## BaPt2S3 (space group P41212)
HSE06 hybrid DFT results
V/N: 24 Å3/atom
measured: volume = 23.55 Å³/atom (diffraction)

## Bi7TiV8O32 (space group P1)
r2SCAN meta-GGA results
V/N: 13 Å3/atom

## CaNd3Pt8 (space group R3m)
r2SCAN meta-GGA results
V/N: 19 Å3/atom

## LaYNi10 (space group Pmmm)
r2SCAN meta-GGA results
V/N: 14 Å3/atom

## Pt11SeS24 (space group R-3), spin polarization neglected
rev-vdW-DF2 results
V/N: 18 Å3/atom

## SrCaLaBiO6 (space group Pc)
HSE06 hybrid DFT results
V/N: 15 Å3/atom

## La12P4HS8 (space group Pmm2), spin polarization neglected
r2SCAN meta-GGA results
V/N: 25 Å3/atom

## Ba4Sn11OsO16 (space group P1)
HSEsol results
V/N: 18 Å3/atom